1. ruthenium tetraphosphide in C2/c, #15, temperature: 300: r2SCAN meta-GGA maximum directional lattice thermal conductivity at 300 K from the Boltzmann transport equation with r2SCAN 18.03 W/m·K, mean κ_lat at 300 K with no phonon–isotope scattering (r2SCAN phonon BTE) 17.94 W/m·K, 4-phonon to total scattering rate ratio for heat-carrying modes (phonon BTE, r2SCAN, 300 K) 3.1 %, phonon mean-free-path at a normalised accumulated thermal conductivity of 0.5 at 300 K (Peierls–Boltzmann equation, r²SCAN) 98.7 nm, phononic thermal conductivity κph parallel to the crystallographic a axis at 300 K from the BTE at the r2SCAN level 18.02 W/m·K, b-axis κl at T = 300 K obtained by solving the BTE with the r²SCAN functional 17.51 W/m·K
2. manganese(II) fluoride in Pca2_1, #29: r2SCAN+U rigidity modulus 39 GPa, Young's modulus E 103 GPa; vs observed: MnF2 (P42/mnm): shear modulus = 30 GPa (single crystal, Voigt-Reuss-Hill average of measured single-crystal constants)